Ca3Al3SbSi2O14 (space group P321); r2SCAN meta-GGA; shear modulus μ: 50 GPa; Young's modulus (Y): 131 GPa
LaPd4Sb2 (space group P42/mnm); r2SCAN meta-GGA; formation energy: -0.78 eV atom⁻¹
Al2(C8H22N2)(PO4)2F2 (space group P-1); r²SCAN+D4; total magnetic moment per atom: 0.00 μB per atom
Ta2AlC MAX phase; r²SCAN, intrinsic part, bands filled at 300 K; σSH (r2SCAN, spin ∥ spin current): 91 ħ/e S/cm; spin Hall conductivity (r2SCAN): -429 ħ/e S/cm
ordered In0.5Al0.5N (space group Pna21, no. 33); r²SCAN+rVV10; volume per atom: 12.7 Å3/atom
K4CdP2 (space group R-3m); r2SCAN meta-GGA; computed Kane energy EP of the lowest direct interband transition: 0.00 eV
4H-SnS2; an optimally tuned hybrid with spin-orbit coupling; computed VBM–CBM gap: 2.13 eV [lab value: band gap 2.22 eV (4-layer polytype, optical absorption)]
Ba3Si2As4 (space group C2/c, no. 15); r²SCAN+rVV10; a-axis lattice thermal conductivity at 300 K (r2SCAN, phonon BTE): 1.43 W/(m·K); BTE-calculated b-direction phonon thermal conductivity κph at 300 K in r2SCAN: 1.29 W/(m·K); c-axis phonon thermal conductivity κph at T = 300 K (Boltzmann transport equation, r²SCAN meta-GGA): 1.32 W/(m·K); phonon mean free path at 50% cumulative lattice thermal conductivity at 300 K (BTE, r2SCAN): 21.9 nm; directionally averaged lattice thermal conductivity κl at 300 K for a monoisotopic composition (Peierls–Boltzmann equation, r2SCAN): 1.43 W/(m·K); four-phonon contribution to the total scattering rate of heat-carrying phonons at 300 K (BTE, r2SCAN): 12.0 %